Computed values

## WGeSi [I4mm, No. 107]
r2SCAN results
remark: without LO-TO splitting
highest-frequency Γ mode without LO–TO splitting: 374 cm-1

## NbMo [Cmme]
r2SCAN results
calculated band gap Eg: 0.00 eV

## zinc-blende SiC, -2% uniaxial deformation along [001]
GW (G0W0 from LDA) results
calculated smallest direct gap: 5.657 eV
experiment: unstrained SiC (cubic, F-43m): smallest direct gap = 6.0 eV (300 K)

## TaNbN2 [Pmm2]
PBEsol results
softest optical mode frequency at q = 0 (negative if unstable): 208.9 cm-1

## MAX-phase Ti2GaC
PW91 results
N(E) within ~0.2 eV of EF: 0.345 states/eV per atom

## NbW [Pm-3m, No. 221]
rSCAN results
remark: doubtful: it includes the strain energy of another functional's geometry
alloy formation energy referenced to the Im-3m phases of niobium and tungsten: -40.28 meV atom⁻¹

## rock-salt SrS [Fm-3m], at 6 GPa
CHGNet 0.3.0 (machine-learned potential) results
average volume per atom: 24.9 A^3/atom
experiment: SrS (Fm-3m) at ambient pressure: volume = 27.26 Å³/atom (diffraction)

## VNbCN [R3m, No. 160]
PBEsol results
(ρλ)_ab: 7.779 10⁻¹⁶ Ω m²
ρ0 × λ (∥ c): 15.07 10⁻¹⁶ Ω m²

## face-centered tetragonal In
r2SCAN results
(ρλ)_ab: 6.758 10⁻¹⁶ Ω m²
ρ0 × λ (∥ c): 7.715 10⁻¹⁶ Ω m²

## rhombohedral LaAlO3 [R-3c, No. 167]
PET-OMAD-S (machine-learned potential) results
orientation-averaged phonon thermal conductivity at room temperature: 5.975 W/(m K)
phonon thermal conductivity perpendicular to the c-axis at room temperature: 5.709 W/(m K)
lattice thermal conductivity parallel to c (300 K): 6.508 W/(m K)
average κL at room temperature (isotopically pure): 5.980 W/(m K)
experiment: thermal conductivity = 9 W/(m K) (295 K), thermal conductivity = 11.5 W/(m K) (295 K, dc heated bar)

## rock-salt LiI, +1% uniaxial deformation along [001]
PBE results
softest optical mode frequency at q = 0 (negative if unstable): 78.72 cm-1

## CaMg2Bi2 [P-3m1, No. 164]
HSE06 results
calculated smallest direct gap: 1.090 eV